Calculated properties

Within r²SCAN+U, Li₂Fe₃RuO₈ (space group P6₃mc, hexagonal) is found to have a volume of 10.2 Å³ per atom.
Within r2SCAN, LiAlVO₃ (space group C2, monoclinic) is found to have a density of 4.30 g/cm³, an energy above competing phases of 102 meV/atom and a cohesive energy of 5.70 eV/atom.
Within r²SCAN linear response, mean field, chalcopyrite copper iron diselenide is found to have a mean-field Néel temperature by linear response of 1010 K.
CoHfF₆ (space group P-1, triclinic) was studied in r²SCAN+U, where its computed least direct gap equals 4.00 eV.
Within r²SCAN+U, LiNiFeCl₆ (space group Pnn2, orthorhombic) is found to have a largest altermagnetic splitting of 0.18 eV, a mean altermagnetic splitting of 0.029 eV and a lead of the best altermagnetic order over the best other of 1.3 meV per magnetic atom.
Within r2SCAN, KPd₂H₂ (space group C2/m, monoclinic) is found to have a density of 5.23 g/cm³, a cohesive energy of 2.90 eV/atom and a states at Fermi level of 0.181 per eV per atom.
Within r2SCAN, CuNbS2 (space group P-3m1) is found to have a density of 5.38 g/cm³, an energy above competing phases of 219 meV/atom, a cohesive energy of 4.80 eV/atom and a states at Fermi level of 0.47 per eV per atom.
Within PBE, GdOsB₂ (space group Pnma, orthorhombic) is found to have a shear modulus of 122.9 GPa and a Young's modulus of 306 GPa.
Within PBE, WFeP (space group P-62m, hexagonal) is found to have a volume of 12.3 Å³ per atom.
BaCr(BO3)(CO3) (space group R3c) was studied in PBE, where its formation energy equals -2.18 eV per atom.
Within rev-vdW-DF2, BiAsSe₃ (space group R3m, rhombohedral) is found to have a magnetic moment of 0.00 μB per atom.
The (0001) surface of Li3Nd2LuSe2S4 (space group P-3m1) (another cut) was studied in r2SCAN (remark: may be polar), where its surface energy equals 1.00 J/m².
Within r2SCAN, Mn3Cr2O8 (space group P-1) is found to have a largest atomic moment of 3.54 μB, a magnetisation of 0.04 T, a size of the spin polarisation at Fermi level of 33 % and a lead of parallel spins over the best other order of -36.6 meV per magnetic atom.
Within PBE, Rb₂LiVS₄ (space group Fddd, orthorhombic) is found to have a magnetic moment of 0.00 μB per atom.
Within r2SCAN, Tl₂SrCr₂O₈ (space group R-3m, rhombohedral) is found to have a formation energy of -2.01 eV per atom.
Within PBE, Ti₃Ga (space group Pm-3n, cubic) is found to have a magnetic moment of 0.00 μB per atom.
Within r2SCAN, YNi2Ge2 (space group I4/mmm) is found to have a density of 7.34 g/cm³, an energy above competing phases of -54 meV/atom, a cohesive energy of 4.95 eV/atom and a states at Fermi level of 0.61 per eV per atom.
Ni₂Mn₅O₁₂ (space group P-1, triclinic) was studied in PBE, where its energy above competing phases equals 28 meV/atom.
MnV₂N₃ (space group R-3m, rhombohedral) was studied in PBE, where its density equals 6.49 g/cm³, its energy above competing phases equals 61 meV/atom, its cohesive energy equals 5.90 eV/atom and its states at Fermi level equals 0.38 per eV per atom.
Co₂Si₅O₁₂ (space group I-4, tetragonal) was studied in r²SCAN+U, where its volume equals 13.7 Å³ per atom.
Within r2SCAN, strontium magnesium diphosphate (SrMgP₂O₇) (space group P2₁/c, monoclinic) is found to have a volume of 12.7 Å³ per atom. In the lab, it shows a volume of 12.72 Å³/atom (293 K, diffraction).
SrPdF4 (space group P42/mmc) was studied in r²SCAN+rVV10, where its magnetic moment equals 0.00 μB per atom.
Within r²SCAN+rVV10, caesium hexafluoroarsenate (CsAsF₆) (space group R-3, rhombohedral) is found to have a density of 4.16 g/cm³, an energy above competing phases of -294 meV/atom and a cohesive energy of 3.85 eV/atom.
Within r2SCAN, YUB₈ (space group Cmmm, orthorhombic) is found to have a density of 6.78 g/cm³, an energy above competing phases of 11 meV/atom, a cohesive energy of 6.51 eV/atom and a states at Fermi level of 0.19 per eV per atom.
half-Heusler ScPtSb (space group F-43m, cubic) was studied in r2SCAN, where its density equals 9.38 g/cm³, its energy above competing phases equals -271 meV/atom and its cohesive energy equals 5.39 eV/atom.
Within r2SCAN, CaFeAs (space group Pnma, orthorhombic) is found to have a density of 4.80 g/cm³, a cohesive energy of 3.86 eV/atom and a states at Fermi level of 0.183 per eV per atom.
Within PBE, RhAl₂B (space group P6₃/mmc, hexagonal) is found to have a density of 5.33 g/cm³, an energy above competing phases of 386 meV/atom, a cohesive energy of 4.93 eV/atom and a states at Fermi level of 0.31 per eV per atom.
Mn₃ZnGa (space group I4mm, tetragonal) was studied in r2SCAN, where its density equals 7.01 g/cm³, its energy above competing phases equals 30 meV/atom, its cohesive energy equals 2.92 eV/atom and its states at Fermi level equals 0.35 per eV per atom.
ytterbium orthoaluminate (YbAlO₃) (space group Pnma, orthorhombic) was studied in r2SCAN, where its density equals 8.27 g/cm³, its energy above competing phases equals 23 meV/atom and its cohesive energy equals 6.23 eV/atom.
Li₃AuS₂ (space group Ibam, orthorhombic) was studied in DD-r²SCANH with spin-orbit coupling, where its excess of the least direct gap over the band gap by DD-r2SCANH equals 0.00 eV.
Within LDA, Cs₂Hf₄O₉ (space group C2/m, monoclinic) (compare: mixture) is found to have a volume in LDA of 14.50 Å³ per atom and a formation energy in LDA of -3.382 eV per atom.
Cs₂MoBr₆ (space group Fm-3m, cubic) was studied in r²SCAN+U (remark: the magnetic order is undecided), where its largest atomic moment equals 1.62 μB, its magnetisation equals 0.07 T and its lead of parallel spins over the best other order equals 0.0 meV per magnetic atom.